Calculated properties

crystal & space group & system & theory & remark & result & observed \\
\hline
1T-SnSe₂ & - & +1% uniaxial strain along [0001] & r2SCAN+D3(BJ) & doubtful: two programs disagree under rev-vdW-DF2 & c lattice constant 6.284 Å & unstrained SnSe2 (1T, CdI2-type, P-3m1): c = 6.137 Å (powder, X-ray diffraction) \\
hcp Mg & P63/mmc & -3.6% uniaxial strain along [11-20] & r2SCAN & - & c lattice constant 5.147 Å; ρ 1.819 g/cm^3; mean nearest-neighbor separation 3.077 Å; minimum first-shell coordination distance d_min of Mg 3.077 Å; longest Mg–X distance (X = first-shell neighbor) 3.197 Å; mean lateral strain ε_lat 1.041 % & unstrained Mg (hcp, P63/mmc): a = 3.209, c = 5.213 Å (293 K); unstrained Mg (hex, P63/mmc): density = 1.74 g/cm³ \\
NiCu3In2 & P-3m1 & +2.4% biaxial strain in the (10-10) plane & r2SCAN & - & c lattice constant 5.549 Å; ρ 9.052 g/cm^3; mean nearest-neighbor separation 2.622 Å; minimum first-shell coordination distance d_min of In 2.624 Å; longest In–X distance (X = first-shell neighbor) 3.228 Å; ε_⊥ (normal to the (101̄0) plane) -2.542 % & - \\
powellite (CaMoO₄) & - & -1.5% uniaxial strain along [110] & HSE06 & - & c lattice constant 11.50 Å; ρ 4.247 g/cm^3; mean nearest-neighbor separation 1.876 Å; minimum first-shell coordination distance d_min of Mo 1.760 Å; longest Mo–X distance (X = first-shell neighbor) 1.764 Å; mean lateral strain ε_lat 0.456 % & unstrained CaMoO4 (I41/a): a = 5.23, c = 11.44 Å; unstrained CaMoO4 (tetragonal, I41/a): density = 4.35 g/cm³ (298 K) \\